KVTe3 (C2221) was studied in PBEsol+DMFT, where its calculated band-gap energy equals 0.00 eV.
Within PET-MAD-S 1.6 (machine-learned potential), Sr2Cu (I4/mcm) is found to have a formation energy of 0.08 eV per atom.
Within MACE-MPA-0 (machine-learned potential), A15 Ti3Pd is found to have a formation energy of -0.35 eV per atom.
MgZn3Ge2O8 (R-3m) was studied in PBEsol, where its bulk elastic modulus equals 182 GPa.
Pb6ZnSe7 (I4/mmm) was studied in PBEsol (remark: doubtful), where its hole effective mass (harmonic mean over directions) equals 0.207 mₑ.
InGa2P3 (Cmc2_1) ((100) in-plane biaxial strain of -2.4%) was studied in PBEsol, where its calculated band-gap energy equals 0.97 eV.
Pb3SnS3Se (R3m) was studied in PET-MAD-S 1.6 (machine-learned potential), where its formation energy equals -0.62 eV per atom.
Within PBEsol, KNaS (P6_3/mmc) is found to have a hole effective mass (harmonic mean over directions) of 0.699 mₑ.
Within SevenNet-l3i5 (machine-learned potential), Lu3ScSe3O4 (Amm2) is found to have a polycrystalline shear modulus in the Voigt-Reuss-Hill approximation of 38.69 GPa, a Hill Young's modulus E_H of 100.4 GPa, a Poisson's ratio ν_H in the Hill approximation of 0.298, a longitudinal sound velocity v_l (polycrystalline) of 4.138 km/s, an aggregate shear-wave velocity V_S of 2.220 km/s and a Debye temperature from elastic constants of 288.5 K.
In the lab, unstrained TiAu (orthorhombic Pmma) shows an ordered moment of 0.15 μB (for Ti, neutron diffraction). B19 TiAu (Pmma) (-3% equibiaxial strain in (100), other strain components zero) was studied in r2SCAN, where its electronic DOS in a window of about ±0.2 eV centered on the Fermi energy equals 0.694 states/eV per atom, its Fermi velocity averaged over the Fermi surface equals 3.759 10⁵ m/s, its spin polarization around the Fermi energy equals 24.72 %, its largest on-site spin moment equals 0.920 μB, its elastic strain energy equals 35.92 meV per atom and its mean in-plane stress (negative in compression) equals -12.45 GPa.
BaSrAsBr (R3m) was studied in LAK (remark: doubtful), where its hole effective mass (harmonic mean over directions) equals 1.739 mₑ.
Within HSE06, Hf2TaSn (Cmcm) is found to have a calculated band-gap energy of 0.00 eV.
Zr2VC3 (Immm) was studied in LDA (remark: doubtful: it includes the strain energy of another functional's geometry), where its formation energy equals -0.65 eV per atom.
Within LDA, NaAg3Sr2S4 (Cm) is found to have an effective mass of electrons of 0.17 mₑ.
BiGaSb2S6 (R3m) was studied in r2SCAN+D3(BJ), where its hole effective mass (harmonic mean over directions) equals 0.876 mₑ.
Within HISS, Fe2CoIr6 (P-31m) is found to have a mean atomic volume of 13.5 Å^3/atom.